Simulation summary

| crystal | symmetry | case | theory | result | experimental value |
|---|---|---|---|---|---|
| lithium metagermanate (Li2GeO3) | C2/m | (10-1) slab | r2SCAN | γ_surf 0.86 J m-2 | - |
| Pb2Si2O7 | C2 | (001) slab | r2SCAN | electron work function 6.10 eV | - |
| InSn4Bi | C2/m | (112) surface | RPBE | γ_surf 0.16 J m-2 | - |
| Zr2CuSi2AsTe | P4/nmm | - | r²SCAN+rVV10 | ΔHf -0.79 eV per atom | - |
| AgInSeS | C2 | - | r²SCAN+rVV10 | net magnetic moment μ 0.00 μB per atom | - |
| Na2AcNiAl21O35 | P-1 | - | r2SCAN | shear modulus 96 GPa; Young's modulus E 243 GPa | - |
| bismuth trisulfide (Bi2S3) | R-3m | - | DD-r²SCANH with spin-orbit coupling | smallest vertical gap relative to the band gap Eg, both from DD-r2SCANH 0.11 eV | - |
| NaLaSe2 | I41/amd | - | r²SCAN+rVV10 | D_calc 4.74 g/cm3; E_hull (compound itself excluded from the hull) 6 meV atom⁻¹; cohesive energy per atom 4.70 eV per atom | - |
| Ra2Hf6N9 | P-31m | - | r2SCAN | volume per atom 15.1 Å³/atom | - |
| Li2CdSe2 | P42/nmc | start: r²SCAN | G0W0@r²SCAN | minimum direct G0W0 band gap (r2SCAN starting point) 3.08 eV; lowest direct bandgap relative to the fundamental bandgap (one-shot GW from r2SCAN) 0.00 eV | - |
| Ra2PO2N2H | Cmc21 | - | r²SCAN+rVV10 | ΔHf -1.75 eV per atom | - |
| Sr3Ca2As3 | P63/mcm | elements: Ca and Sr | r²SCAN+rVV10 | minimum Ca/Sr site-exchange energy -0.04 eV | - |
| GeAs2O7 | R-3c | - | r²SCAN+rVV10, averaged at 300 K | mean hole effective mass mh* 4.98 m₀ | - |
| VReFeSi | F-43m | (110) slab, no spin | r2SCAN | electron work function 4.74 eV | - |
| Zr4In2C3 | P-3m1 | - | r²SCAN+rVV10 | ΔHf -0.80 eV per atom | - |
| CsGaSe3 | P21/c | - | HSE06 | calculated energy band gap 2.73 eV | optical gap 2.17 eV (at an unstated temperature, by diffuse reflectance, on a powder) |